DFT results

| formula | symmetry | case | method | remark | result | experiment |
|---|---|---|---|---|---|---|
| GaAlNAs | P3m1, #156 | -1.5% uniaxial strain along [0001] | AM05 | - | density of states within about 0.2 eV of the Fermi energy 0.101 states/eV per atom | - |
| Hf2S3Se | Cm, #8 | - | rev-vdW-DF2 | doubtful: it includes the strain energy of another functional's geometry | formation enthalpy -1.50 eV/atom | - |
| NaScHf2O6 | Pmm2, #25 | at 1.5 GPa | PBE | - | calculated VBM–CBM gap 3.10 eV | - |
| SnNb3C2Ge2 | P3m1, #156 | - | SCAN | - | calculated VBM–CBM gap 0.00 eV | - |
| Cd2SSe | R-3m, #166 | - | r²SCAN | - | calculated VBM–CBM gap 0.22 eV | - |
| NbSiC2 | P3m1, #156 | - | PBEsol | - | formation enthalpy 0.13 eV/atom | - |
| HfTiO4 (hafnium titanate) | Pmmm, #47 | +0.75% uniaxial strain along [010] | r²SCAN | - | cell length a 3.090 angstrom; b-axis length 6.699 angstrom; cell parameter along the c axis 6.689 angstrom; theoretical density 6.963 g/cm^3; mean distance to the closest neighbouring atom 2.004 angstrom; smallest first-neighbour distance of oxygen 1.979 angstrom | unstrained HfTiO4 (Pbcn): density 7.21 g/cm³ |
| CoNi3Si8 | Cmmm | +6.75% shear strain between [100] and [001] | r²SCAN | - | density of states within about 0.4 eV of the Fermi energy 0.168 states/eV per atom; E_strained − E_unstrained 10.62 meV per atom; shear stress component 3.708 GPa | - |
| KMgScN2 | P-4m2, #115 | +0.8% uniaxial strain along [001] | PBE+rVV10L | - | wavenumber of the lowest-lying optical phonon at the Brillouin zone centre (negative if imaginary) 52.29 1/cm | - |
| Bi3Sb5 | R3m, #160 | - | PBE | - | cell length a 8.926 angstrom; cell parameter along the c axis 11.79 angstrom; theoretical density 7.567 g/cm^3; mean distance to the closest neighbouring atom 2.984 angstrom; smallest first-neighbour distance of bismuth 3.021 angstrom; longest Bi bond length in the first coordination shell 3.033 angstrom | - |
| LiAg2Ge | Fm-3m | - | r²SCAN | without LO-TO splitting | highest Γ-point phonon frequency 310 1/cm | - |
| PbCdF4 | P4/mmm | +1.5% uniaxial strain along [110] | PW91 | - | orientationally averaged effective hole mass (harmonic average) 2.407 mₑ | - |
| MgCdCuO3 | Cmcm, #63 | - | PET-OMat-S (machine-learned potential) | - | isotropic shear modulus μ (Hill approximation) 35.01 GPa; VRH Young's modulus 94.75 GPa; Voigt-Reuss-Hill Poisson ratio ν_VRH 0.353; longitudinal acoustic velocity (polycrystalline average) 5.329 km s⁻¹; isotropic aggregate VS 2.540 km s⁻¹; Debye temperature derived from elastic moduli 364.9 K | - |
| PdPt2Ni | Pmmm, #47 | on the lattice of CoPt2Ni | revPBE | - | net spin moment 0.33 μB/atom | - |
| PtPd2NiSi4 | Pm, #6 | - | LDA (VWN) | - | density of states within about 0.2 eV of the Fermi energy 0.305 states/eV per atom | - |
| PtFeCo3Ni3 | P4mm, #99 | -1.5% biaxial strain in the (001) plane, other dimensions held | PBE | - | net spin moment 1.24 μB/atom | - |
| TaGe2Sb | R3m, #160 | +3% biaxial strain in the (0001) plane | r²SCAN | - | density of states within about 0.2 eV of the Fermi energy 0.535 states/eV per atom; Fermi velocity averaged over the Fermi surface 3.440 10⁵ m/s; E_strained − E_unstrained 14.83 meV per atom; average in-plane stress (tensile positive) 3.602 GPa | - |
| Na2CoGeO4 | Pmn21, #31 | spins alternating (001) planes | WC | - | volume per atom 13.4 Å³ per atom | Na2CoGeO4 (Pc): volume 13.38 Å³/atom (diffraction) |
| In2Ga2AlN5 | I-4m2 | - | PBE+D3 | doubtful: it includes the strain energy of another functional's geometry | relative energy E_rel (reference: Imm2 ordering) 2.551 meV per atom | - |
| NiCu3 | Cmmm, #65 | - | PBE | - | volume per atom 11.7 Å³ per atom | - |
| In4SbBi3 | P4mm | - | PBE | - | theoretical density 8.169 g/cm^3; mean distance to the closest neighbouring atom 3.118 angstrom | - |
| Si4C3Ge | P3m1, #156 | - | rev-vdW-DF2 | - | volume per atom 13.4 Å³ per atom | - |
| Ge3Si3N8 | Imm2, #44 | +1.5% biaxial strain in the (001) plane | PBE+D3 | - | electron effective mass 0.38 mₑ | - |
| CuGe2SnO5 | P3m1, #156 | +1% biaxial strain in the (0001) plane | rev-vdW-DF2 | - | density of states within about 0.2 eV of the Fermi energy 0.260 states/eV per atom; spin polarization around the Fermi energy -35.01 %; maximum local spin moment 0.139 Bohr magnetons; E_strained − E_unstrained 2.082 meV per atom; average in-plane stress (tensile positive) 2.339 GPa | - |